First-principles data

1. NbTaCr2O8 (Amm2): PBE+U formation energy -2.8 eV/atom
2. Hf2ZrTaO8 (Pmm2): MACE-MPA-0 (machine-learned potential) (remark: without LO-TO splitting) highest zone-center phonon frequency 680 cm-1
3. Hf2ScKO6 (Amm2): DFT-PBE calculated smallest direct gap 3.608 eV
4. Al2AsBi (P3m1): LDA+SOC volume 26 Å³/atom
5. Sc2Ge2Te5 (P-3m1), uniaxial ε_[0001] = -3.6%, ε_⊥ = 0: rev-vdW-DF2 calculated smallest direct gap 0.587 eV
6. Co2Fe (I4/mmm): DFT-PBE density of states within about 0.2 eV of the Fermi level 0.740 states/eV per atom, mean Fermi velocity 3.924 10⁵ m/s, spin polarisation near the Fermi level -49.45 %, largest spin moment on one atom 2.524 μB
7. Be3HgS2Se2 (Pmm2): PET-MAD-S 1.6+D3(BJ) (machine-learned potential) lowest optical phonon at the zone centre (negative if imaginary) 27.94 cm⁻¹
8. ZrHfS4 (P2/m), +1% equibiaxial strain in (100): PBE+D3(BJ) (remark: doubtful) mean electron effective mass 0.60 m_e
9. zinc sulphide (ZnS) (P3m1), (0001) biaxial strain, ε_∥ = -3%, ε_⊥ = 0: DFT-PBEsol mean electron effective mass 0.18 m_e; vs lab value: unstrained ZnS (hexagonal (C6v)): electron mass = 0.28 m_e (single crystal)
10. Ta4TiZrSi12 (P2), fixed ZrTiV4Si12 cell: vdW-DF-cx density of states within about 0.4 eV of the Fermi level 0.232 states/eV per atom
11. YInAlN3 (C2/m): PET-OMat-S+D3(BJ) (machine-learned potential) volume 12 Å³/atom
12. alpha-sodium disulfide, +2.4% equibiaxial strain in (0001): PET-OMAD-S+D3(BJ) (machine-learned potential) volume 22 Å³/atom; vs lab value: unstrained NaS (R-3m): volume = 26.23 Å³/atom (diffraction)
13. Sn3GeO4 (C2/m): mBJ mean electron effective mass 0.32 m_e
14. Ru2Ta4N3 (C2/m): LDA (VWN) density of states within about 0.2 eV of the Fermi level 0.599 states/eV per atom
15. TiZrMn2O6 (R3): DFT-PBE (remark: doubtful: it includes the strain energy of another functional's geometry) formation energy -2.5 eV/atom
16. Ga5As4Sb (Imm2), +1.5% equibiaxial strain in (010): GFN1-xTB (tight binding) volume 26 Å³/atom